Formula; Space group; Case; experiment; Functional; Result
lithium iodide (LiI); P6_3mc, hexagonal; -; LiI (P63mc): optical gap 6.12 eV (film, exciton spectrum); HSE06+D3(BJ); calculated E_g 5.37 eV
ordered In0.75Al0.25As; Cm, monoclinic; -1% (001) biaxial strain; -; PET-OMAD-S (machine-learned potential); "energy difference ΔE with respect to the unstrained lattice 1.474 meV/atom; half-trace of the in-plane stress tensor (compression negative) -0.899 GPa"
cubic lanthanum aluminate; Pm-3m, cubic; -3% axial strain in the [110] direction; unstrained LaAlO3 (rhombohedral perovskite, R-3c): band gap 5.5 eV (single crystal, 300 K, VUV optical absorption); GW (G0W0 from PBE); calculated E_g 4.47 eV
rocksalt yttrium bismuthide; -; -; -; LDA; atomic volume 29.5 Å^3/atom
anatase titanium dioxide; I4_1/amd, tetragonal; -; volume 11.17 Å³/atom (diffraction); PET-OMAD-S+D3(BJ) (machine-learned potential); atomic volume 11.1 Å^3/atom
Ge3C; P-4m2; -; -; PET-OMAD-S (machine-learned potential); "G_Hill 57.45 GPa; Young's modulus E in the Hill approximation 145.4 GPa; elastic modulus C11 168.7 GPa; elastic modulus C12 61.90 GPa; elastic modulus C13 74.50 GPa; elastic modulus C33 170.9 GPa"
TaWCN; Pmm2; on the lattice of TaNbCN; -; PBE; DOS near E_F (about ±0.2 eV) 0.134 states/eV per atom
V3Co2NiSi3; P3m1, trigonal; -; -; PBE; formation energy from the elements -0.30 eV per atom